PBE predicts that ZnLa2P2Te (P-6m2) ((0001)-plane biaxial strain: +0.75%) has a lattice parameter a of 4.630 Å, a c-axis lattice parameter of 10.97 Å, a D_calc of 4.344 g/cc, a mean NN distance of 2.645 Å, a shortest center-to-vertex distance in the P coordination polyhedron of 2.215 Å and a maximum distance from P to its first-shell neighbors of 2.215 Å.
PBE predicts that CoNiSn2 (Pmm2) has a lattice parameter a of 3.421 Å, a b of 3.703 Å, a c-axis lattice parameter of 5.294 Å, a D_calc of 8.791 g/cc, a mean NN distance of 2.554 Å and a shortest center-to-vertex distance in the Co coordination polyhedron of 2.555 Å.
PBE predicts that Sc5Co2C7 (Cmmm) has a lattice parameter a of 7.450 Å, a b of 13.18 Å and a c-axis lattice parameter of 3.287 Å.
PBE gives NiAs2O6 (P-31m) a lattice parameter a of 4.851 Å, a c-axis lattice parameter of 4.482 Å, a D_calc of 5.536 g/cc and a mean NN distance of 1.893 Å. In the lab, it shows a = 4.758, c = 4.435 Å (neutron powder diffraction).
PBE gives GaVC2 (P3m1) a lattice parameter a of 3.286 Å, a c-axis lattice parameter of 15.82 Å, a D_calc of 4.873 g/cc and a mean NN distance of 1.932 Å.
r2SCAN predicts that HfNbSe4 (R-3m) (under 6 GPa) has a lattice parameter a of 4.843 Å, a c-axis lattice parameter of 17.26 Å, a D_calc of 8.346 g/cc, a mean NN distance of 2.608 Å and an average distance from the Nb site to its 8 nearest neighbors of 2.744 Å.
r2SCAN predicts that CoNi3Ge2Si2 (Pm) has a lattice parameter a of 5.269 Å, a b of 3.281 Å, a c-axis lattice parameter of 5.764 Å, a D_calc of 7.273 g/cc, a mean NN distance of 2.290 Å and a ∠(a, c) of the conventional cell of 90.07 °.
PBE predicts that MgCdZnTe3 (P3m1) has a lattice parameter a of 4.549 Å, a c-axis lattice parameter of 11.18 Å, a D_calc of 4.849 g/cc and a mean NN distance of 2.753 Å.
PBE predicts that MnCo4Ni3 (P-4m2) (under uniaxial strain of +1% in the [001] direction) has a lattice parameter a of 3.542 Å, a c-axis lattice parameter of 7.120 Å, a D_calc of 8.679 g/cc, a mean NN distance of 2.481 Å, a shortest center-to-vertex distance in the Mn coordination polyhedron of 2.504 Å and a maximum distance from Mn to its first-shell neighbors of 2.552 Å.
PBE gives BaNaAgSnSe4 (C2) a lattice parameter a of 10.63 Å, a b of 8.458 Å, a c-axis lattice parameter of 7.518 Å, a D_calc of 4.874 g/cc, a mean NN distance of 2.738 Å and a ∠(a, c) of the conventional cell of 134.9 °.
PBEsol gives GeSi7 (Pm) a lattice parameter a of 6.353 Å, a b of 3.847 Å, a c-axis lattice parameter of 6.655 Å, a D_calc of 2.749 g/cc, a mean NN distance of 2.353 Å and a ∠(a, c) of the conventional cell of 90.00 °.
r2SCAN gives Zn4TeSSe2 (P3m1) a lattice parameter a of 4.035 Å, a c-axis lattice parameter of 39.74 Å, a D_calc of 5.148 g/cc, a mean NN distance of 2.435 Å, a shortest center-to-vertex distance in the Te coordination polyhedron of 2.560 Å and a maximum distance from Te to its first-shell neighbors of 2.639 Å.